First-principles data

| Compound | Space group | System | Method | Remark | Result | experimental value |
|---|---|---|---|---|---|---|
| zinc-blende TeZn | - | - | DFT-PBE | without LO-TO splitting | ω_max(Γ) 169 1/cm | highest zone-centre phonon = 177 cm⁻¹ (zinc blende, single crystal, 300 K, off-resonance Raman) |
| Au3Bi3In2Sn | P3m1, No. 156 | +3% (0001) biaxial strain | DFT-PBE | - | average DOS within approximately ±0.2 eV of the Fermi level 0.470 states/eV per atom; average in-plane normal stress (+ tensile, − compressive) 1.527 GPa | - |